Compound & Space group & Case & Method & Remark & Result & experimental value \\
\hline
SnMg$_{3}$Se$_{4}$ & I$\bar{4}$2m & substitutional copper on the tin site (Cu$_\text{Sn}$), site fraction 1/5 & MS-B86bl & - & calculated largest spacing between adjacent energy levels near the Fermi level 1.435 eV; calculated energy gap between occupied and unoccupied states 0.000 eV & - \\
AlIn$_{6}$P$_{7}$ & Cm & neutral vacancy on the indium sublattice (V$_\text{In}$) (site 3 of 3), 28-atom supercell & AM05 & - & calculated largest spacing between adjacent energy levels near the Fermi level 0.715 eV; calculated energy gap between occupied and unoccupied states 0.000 eV & - \\
AlB$_{3}$N$_{4}$ & P$\bar{4}$3m & neutral vacancy on the aluminum sublattice (V$_\text{Al}$), 64-atom supercell & r2SCAN meta-GGA & - & calculated largest spacing between adjacent energy levels near the Fermi level 2.354 eV; calculated energy gap between occupied and unoccupied states 1.515 eV & - \\
delafossite InAgO$_{2}$ & - & - & HSE06 hybrid DFT & - & calculated largest spacing between adjacent energy levels near the Fermi level 1.641 eV; calculated energy gap between occupied and unoccupied states 1.641 eV & band gap = 2.0 eV \\
Sn$_{2}$Pb$_{3}$MgTe$_{6}$ & P$\bar{1}$ & neutral vacancy on the tellurium sublattice (V$_\text{Te}$) (next to 2 Mg, 3 Pb and 1 Sn), 36-atom supercell & r2SCANh & - & calculated largest spacing between adjacent energy levels near the Fermi level 1.219 eV; calculated energy gap between occupied and unoccupied states 1.219 eV & - \\
Ge$_{7}$S$_{2}$Se$_{3}$Te$_{2}$ & Cm & - & B3LYP+SOC & - & calculated largest spacing between adjacent energy levels near the Fermi level 0.847 eV; calculated energy gap between occupied and unoccupied states 0.847 eV & - \\
NbGdO$_{4}$ & C2/c & substitutional tellurium on the niobium site (Te$_\text{Nb}$), site fraction 1/4 & HSE06 hybrid DFT & - & calculated largest spacing between adjacent energy levels near the Fermi level 2.044 eV; calculated energy gap between occupied and unoccupied states 1.323 eV; total spin magnetic moment of the cell 27 μ_B; largest local magnetic moment (spin contribution) 6.843 μ_B & NbGdO4 (C2/c): optical gap = 4.93 eV (from a fit that allows for excitons, at an unstated temperature, by diffuse reflectance, on a powder) \\
LiNa$_{4}$I$_{5}$ & R$\bar{3}$m & neutral vacancy on the iodine sublattice (V$_\text{I}$) (site 3 of 3), 30-atom supercell & DD-r2SCANH & doubtful: the moment doesn't fit the electron count, so bands are partly filled on this k-mesh & calculated largest spacing between adjacent energy levels near the Fermi level 3.624 eV; calculated energy gap between occupied and unoccupied states 0.000 eV; total spin magnetic moment of the cell 0.500 μ_B; largest local magnetic moment (spin contribution) 0.011 μ_B & - \\
GeSi$_{5}$C$_{5}$Sn & P3 & substitutional arsenic on the carbon site (As$_\text{C}$) (site 2 of 3), site fraction 1/30 & HSE06 hybrid DFT & - & calculated largest spacing between adjacent energy levels near the Fermi level 2.195 eV; calculated energy gap between occupied and unoccupied states 0.000 eV & - \\
CoTl$_{3}$Cl$_{5}$ & I4/mcm & neutral vacancy on the thallium sublattice (V$_\text{Tl}$) (10-fold site), 36-atom supercell & DFT (PBEsol) & doubtful: it relaxed to a cell whose proportions differ from the given one's by over 8% & calculated largest spacing between adjacent energy levels near the Fermi level 0.510 eV; calculated energy gap between occupied and unoccupied states 0.000 eV & - \\
perovskite CsCdF3 & - & Mg_Cd defect, sublattice concentration 1/7 & DD-RSH-CAM & - & calculated largest spacing between adjacent energy levels near the Fermi level 8.898 eV; calculated energy gap between occupied and unoccupied states 8.898 eV & - \\
Al$_{2}$InPAs$_{2}$ & P3m1 & neutral vacancy on the aluminum sublattice (V$_\text{Al}$) (site 3 of 4), 48-atom supercell & PBE0 & doubtful: the moment doesn't fit the electron count, so bands are partly filled on this k-mesh & calculated largest spacing between adjacent energy levels near the Fermi level 0.934 eV; calculated energy gap between occupied and unoccupied states 0.000 eV; total spin magnetic moment of the cell 2 μ_B; largest local magnetic moment (spin contribution) 0.224 μ_B & - \\